Hf3ZrO8 [P-4m2] was studied in r²SCAN, where its atomic volume equals 14.1 Å³/atom.
Within r²SCAN+U+rVV10, Li4Mn3Cl10 [Cm] is found to have an atomic volume of 20.8 Å³/atom.
Within r²SCAN, Mn8Al19 [Cm] (spin polarisation off) is found to have an atomic volume of 13.8 Å³/atom.
TaCu63 [Fm-3m] was studied in r²SCAN, where its atomic volume equals 11.6 Å³/atom.
Experiment gives YCrO4 (I41/amd) a volume of 13.17 Å³/atom (diffraction). zircon-type yttrium chromate(V) was studied in HSE, where its atomic volume equals 13.1 Å³/atom.
Within HSEsol, Cd8Al8Sb7PTe8 [P1] is found to have an atomic volume of 30.3 Å³/atom.
Within r²SCAN, Cu2HfGa [Fm-3m] is found to have an atomic volume of 14.4 Å³/atom.
Hf24BAs48 [Pm] (spin polarisation off) was studied in r²SCAN, where its atomic volume equals 18.6 Å³/atom.
LiMo6S8 [R-3] was studied in r²SCAN, where its atomic volume equals 18.2 Å³/atom.
Ta3Ga2 [P4/mbm] (spin polarisation off) was studied in r²SCAN, where its atomic volume equals 16.4 Å³/atom.
Mg5NbRh6 [P-3m1] was studied in r²SCAN, where its atomic volume equals 15.0 Å³/atom.
Within r²SCAN, CaZn2F6 [Pbcn] is found to have an atomic volume of 12.1 Å³/atom.
ZnGaPS [R3m] was studied in HSE06+D3, where its atomic volume equals 19.5 Å³/atom.
Within r²SCAN, CaMg5 [P-62m] is found to have an atomic volume of 25.6 Å³/atom.
MoSeS [Pnma] was studied in r²SCAN+D4, where its atomic volume equals 19.6 Å³/atom.
When TiS2 (C2/m) is measured, the volume is 39.12 Å³/atom (diffraction). Within r²SCAN+rVV10, TiS2 (titanium disulfide) [R-3m] is found to have an atomic volume of 21.2 Å³/atom.